We ran PBE on TiMoSi4 (space group Amm2) (+2% biaxial strain in the (001) plane) and found that its volume is 14.4 Å³/atom.
We ran r²SCAN on Pb2SnTiO6 (space group No. 99) and found that its volume is 13.3 Å³/atom.
We ran PBEsol on Ge2SiN4 (space group Cc) (-1% biaxial strain in the (001) plane) and found that its volume is 10.7 Å³/atom.
We ran r²SCAN on zinc-blende aluminum phosphide and found that its volume is 20.5 Å³/atom.
We ran LDA on ordered Hg0.5Zn0.5S0.5Te0.5 (space group No. 160) (2 GPa) and found that its volume is 25.1 Å³/atom.
When Ti3HfSi4 (space group Pmmm) is calculated with PBEsol, the volume is 14.9 Å³/atom.
We ran PET-OMat-S (machine-learned potential) on ScPb2TaO6 (space group No. 38) and found that its volume is 14.2 Å³/atom.
We ran r²SCAN on ordered Zn0.5Cd0.5Ga0.5Al1.5O4 (space group No. 160) and found that its volume is 10.2 Å³/atom.
We ran SevenNet-0 (machine-learned potential) on La4O4SSe (space group P2/m) and found that its volume is 20.4 Å³/atom.
Measurements on TaVO5 (Pnma) at ambient pressure find a volume of 16.19 Å³/atom (diffraction). When TaVO5 (space group P21/m) (at 5 GPa) is calculated with PBEsol, the volume is 12.5 Å³/atom.
We ran LDA on HfTiGe2 (space group Pmma) (+1.5% biaxial strain in the (001) plane) and found that its volume is 16.7 Å³/atom.
When ordered In0.5Al0.25Ga0.25N (space group No. 8) is calculated with PBEsol, the volume is 13.1 Å³/atom.
When ordered Sn0.25Ge0.25Si0.5O2 (space group No. 35) ((001)-plane biaxial strain: -2%) is calculated with MACE-MPA-0 (machine-learned potential), the volume is 9.3 Å³/atom.
When YGaN2 (space group I41/amd) is calculated with PET-OMat-S+D3(BJ) (machine-learned potential), the volume is 12.3 Å³/atom.
We ran PBEsol on ordered HgS0.25Te0.75 (space group No. 25) and found that its volume is 32.1 Å³/atom.
We ran MACE-MPA-0 (machine-learned potential) on ordered Al1.5In0.5O3 (space group No. 146) and found that its volume is 9.7 Å³/atom.
We ran MACE-MPA-0 (machine-learned potential) on SrPbHf2S6 (space group Amm2) and found that its volume is 23.8 Å³/atom.
We ran PBE on NaLiNb2O6 (space group R3) and found that its volume is 11.8 Å³/atom.
Experimentally, Sb2Se3 (Pnma) has a volume of 26.92 Å³/atom (diffraction). When antimony selenide (space group No. 12) is calculated with PBE+D3(BJ), the volume is 26.1 Å³/atom.
When Ba2TiRuO6 (space group P4/mmm) (at 4 GPa) is calculated with CHGNet 0.3.0 (machine-learned potential), the volume is 12.9 Å³/atom.
When NiCu2AuSn2 (space group No. 107) is calculated with PBE, the volume is 17.0 Å³/atom.
We ran MACE-MPA-0 (machine-learned potential) on ordered Mg0.5Zn0.5S0.5Se0.5 (space group No. 156) ((0001)-plane biaxial strain: +1%) and found that its volume is 23.9 Å³/atom.
Measurements on ZnS (P63mc) find a volume of 19.71 Å³/atom (8-layer polytype, diffraction). We ran PET-MAD-S 1.6+D3(BJ) (machine-learned potential) on 8H-zinc sulfide and found that its volume is 19.3 Å³/atom.
When Zr4Ti2NbN7 (space group No. 166) ((0001)-plane biaxial strain: +1%) is calculated with PBE, the volume is 11.3 Å³/atom.